Calculated properties

HgZnS2 (space group Cm), (010) surface, 3.9 Å film; r²SCAN; E_vac − E_CBM: 3.89 eV
Cu2SrBaSi2, thin film exposing the (11-20) face, approximately 8 Å thick, with Ca on the outermost Ba sites; AM05; work function: 3.19 eV
Cd5MgSTe5 (space group P3m1, trigonal); HSE06; theoretical largest gap near E_F: 1.580 eV; theoretical energy of the lowest unoccupied state relative to the highest occupied state: 1.580 eV
GaCuSi2O6 (space group R3, rhombohedral), neutral Cu antisite on the Si site (site 1 of 2), cell size N_atoms = 40; r²SCAN; avg. 1NN radial relaxation around the defect (+ outward, − inward): 0.218 Å; greatest distance moved by any host atom: 0.385 Å
(001)-oriented Al2V5 surface (space group C2/m, monoclinic), film thickness 19.9 Å; HSE06 (remark: doubtful: it includes the strain energy of another functional's geometry); surface energy γ: 2.62 J m⁻²
Zr3O2 (space group R-3c, rhombohedral); MACE-MPA-0 (machine-learned potential); shear modulus (VRH average): 79.24 GPa; polycrystalline Young's modulus (Hill): 208.2 GPa; C11: 288.1 GPa; C12: 138.2 GPa; C13: 136.5 GPa; C33: 281.4 GPa
Ni2Co (space group Immm, orthorhombic), neutral Co vacancy, cell size N_atoms = 27; r²SCAN; avg. 1NN radial relaxation around the defect (+ outward, − inward): -0.008 Å; greatest distance moved by any host atom: 0.020 Å
Zn6S3SeTe2 (space group Cm); DD-RSH-CAM; theoretical largest gap near E_F: 2.142 eV; theoretical energy of the lowest unoccupied state relative to the highest occupied state: 2.142 eV
GaAgSTe (space group Cc, monoclinic); mBEEF (remark: doubtful: it includes the strain energy of another functional's geometry); formation energy per atom: -0.44 eV atom⁻¹
In3NiPt2La3 (space group P-62m, hexagonal); PBEsol+DMFT; max. long-lived d moment (PM state): 0.092 μ_B; largest instantaneous d-shell magnetic moment: 1.000 μ_B; mass enhancement factor: 1.074
CsCdBr3 (space group P63/mmc); AM05; theoretical largest gap near E_F: 2.929 eV; theoretical energy of the lowest unoccupied state relative to the highest occupied state: 2.929 eV [expt.: optical gap 4.1 eV (experimental value quoted from earlier work)]
V2Zn2MgO8 (space group C2/m, monoclinic); HISS; polycrystalline longitudinal sound velocity: 6.944 km s⁻¹; shear sound speed (polycrystalline): 3.673 km s⁻¹; θ_D from the mean sound velocity: 550.9 K
GaZn2Nb (space group P4/mmm, tetragonal); r²SCAN; lattice constant a: 3.872 Å; cell length c: 3.994 Å
Cu9Co4Ru (space group P-6m2, hexagonal); PBEsol+SOC; DOS near E_F (about ±0.4 eV): 0.846 states/eV per atom; largest local magnetic moment (spin contribution): 1.532 μ_B; maximum on-site orbital magnetic moment (absolute value): 0.063 μ_B
Zn2Cd2Be3Se7 (space group Cm, monoclinic), As dopant on a Se site (site 2 of 7), on 1 of 21 sublattice sites; r2SCAN+SOC (remark: doubtful: it includes the strain energy of another functional's geometry); substitution energy E_sub: 2.33 eV
nickel aluminum oxide (space group I41/amd, tetragonal), Si dopant on an O site, on 1 of 16 sublattice sites; r²SCAN; DOS near E_F (about ±0.4 eV): 0.070 states/eV per atom; near-E_F spin polarization: -97.30 %; net spin magnetisation per cell: 4 μ_B; largest local magnetic moment (spin contribution): 1.569 μ_B